First-principles data

Al3Pt4Ti (space group P4/mmm) by HSE => calculated band gap 0.00 eV
AlOSr3 (space group Pm-3m) by GGA-PBEsol => density of states within about 0.2 eV of the Fermi level 1.022 states/eV per atom, shear modulus (Hill average) 19.18 GPa, Young's modulus (Hill average) 50.09 GPa, elastic constant C11 54.08 GPa, elastic constant C12 37.50 GPa, elastic constant C44 33.25 GPa
ordered Al0.5Ga0.5F3 (space group R-3) by EV93 => mean electronic relative permittivity 2.070, long-wavelength refractive index (mean over directions) 1.439, birefringence (extraordinary less ordinary index) 0.004
CoNi3Pt2 (space group P3m1) by GGA-PBEsol => bulk modulus 245 GPa
YAgAu2 (space group I4/mmm) by GGA-PBEsol => density of states within about 0.2 eV of the Fermi level 0.488 states/eV per atom, mean Fermi velocity 7.478 10⁵ m/s, shear modulus (Hill average) 17.00 GPa, Young's modulus (Hill average) 48.50 GPa, Drude plasma energy (mean over directions) 6.553 eV, resistivity times mean free path, ρλ (mean over directions) 9.582 10⁻¹⁶ Ω m²
Y4Te3Se2S2 (space group C2) by MACE-MPA-0 (machine-learned potential) => formation energy -1.63 eV per atom
germanium(IV) fluoride (space group I-43m), at 2 GPa by LDA => volume 12.5 Å³ per atom [experimental value: GeF4 (I-43m) at ambient pressure: volume = 16.50 Å³/atom (diffraction)]
BaHN (space group I4mm) by r2SCAN+D3(BJ) => hole mass (harmonic mean over directions) 0.785 m_e